First-principles data

| Formula | Space group | System | Theory | Remark | Top optical phonon [cm⁻¹] | observed |
|---|---|---|---|---|---|---|
| ordered HgS0.25Se0.5Te0.25 | P3m1 | - | Stillinger-Weber (force field) | without LO-TO splitting | 330 | - |
| yttrium gallium nitride (YGaN2) | R-3m | - | PET-MAD-S 1.6 (machine-learned potential) | without LO-TO splitting | 626 | - |
| CsRbZrBr3I3 | C2 | - | PET-OMAD-S (machine-learned potential) | without LO-TO splitting | 228 | - |
| CuAu-ordered copper indium diselenide | - | -1% biaxial strain in the (001) plane | PBEsol | without LO-TO splitting | 211 | unstrained CuInSe2 (I-42d): highest zone-centre phonon = 212 cm⁻¹ (unpolarised far-infrared reflectivity) |
| Zn2HgSeTe2 | P3m1 | - | r2SCAN | without LO-TO splitting | 214 | - |
| ordered Cd0.5Hg0.5S | R3m | - | r2SCAN+D4 | without LO-TO splitting | 295 | - |
| Li3Sb | P4/mmm | - | PET-MAD-S 1.6 (machine-learned potential) | without LO-TO splitting | 352 | - |
| Al2GaSbAs2 | I-4m2 | - | SevenNet-l3i5 (machine-learned potential) | without LO-TO splitting | 351 | - |
| TaWMo3P5 | P3m1 | - | PET-MAD-S 1.6 (machine-learned potential) | without LO-TO splitting | 434 | - |
| zinc blende aluminum phosphide | F-43m | -1.5% uniaxial strain along [110] | PET-OMat-S (machine-learned potential) | without LO-TO splitting | 433 | unstrained AlP (zincblende, F-43m): zone-centre TO phonon = 54.5 meV |
| cobalt nickel silicide (CoNiSi4) | P4/mmm | -4.5% biaxial strain in the (001) plane | r2SCAN | without LO-TO splitting | 454 | - |
| AlPS4 | P-42c | +3% biaxial strain in the (001) plane | PBE+D3(BJ) | without LO-TO splitting | 569 | - |